First-principles data

IrCo2 [P-3m1], uniaxially strained by +2.4% along [0001]; MACE-MPA-0 (machine-learned potential) (remark: not the ground state); average volume per atom: 12.6 A^3/atom
SiGe [P-3m1]; BLYP; average volume per atom: 23.5 A^3/atom
MoReS3Se [Pmm2]; rev-vdW-DF2; average volume per atom: 18.2 A^3/atom
Mg4ZnO5 [I4/m], +1% biaxial strain in the (001) plane; rigid-ion Morse (force field); average volume per atom: 9.6 A^3/atom
SrCu2O2 [I41/amd], +0.8% biaxial strain in the (001) plane; MACE-MPA-0 (machine-learned potential); average volume per atom: 15.2 A^3/atom
PtSe2 [Pa-3]; GFN1-xTB (tight binding); average volume per atom: 20.1 A^3/atom [measured: PtSe2 (P-3m1): volume 20.18 Å³/atom (diffraction)]
Mn2Co6As2P [Pmmn]; DFT-PBE; average volume per atom: 12.0 A^3/atom
CeCuSiH [P-3m1]; SevenNet-l3i5+D3(BJ) (machine-learned potential); average volume per atom: 14.9 A^3/atom
MgZn2PSb [P4mm]; PET-OMat-S (machine-learned potential); average volume per atom: 22.4 A^3/atom
W2MoSi6 [C2/m], uniaxially strained by -0.75% along [100]; DFT-PBEsol; average volume per atom: 13.3 A^3/atom
La3LuO6 [Cm]; MACE-MPA-0 (machine-learned potential); average volume per atom: 15.8 A^3/atom
Hf2SnSiO8 [I-4m2], (100) biaxial strain, ε = +3%; r²SCAN+D3(BJ)-ATM; average volume per atom: 12.3 A^3/atom
TaIrAl2 [I-4m2], +1.2% uniaxial strain along [110]; DFT-PBEsol; average volume per atom: 15.2 A^3/atom
Zr3GeO8 [I-42m], uniaxially strained by -1% along [100]; SevenNet-l3i5+D3(BJ) (machine-learned potential); average volume per atom: 11.2 A^3/atom [measured: unstrained Zr3GeO8 (I-42m): volume 10.91 Å³/atom (diffraction)]
Pt6GaPb [P4/mmm], (100) biaxial strain, ε = +0.5%; PET-OMat-S (machine-learned potential); average volume per atom: 16.5 A^3/atom
InF3 [Pm-3m], (110) biaxial strain, ε = -1%; DFT (LDA); average volume per atom: 17.2 A^3/atom [measured: unstrained InF3 (R-3c): volume 15.19 Å³/atom (diffraction)]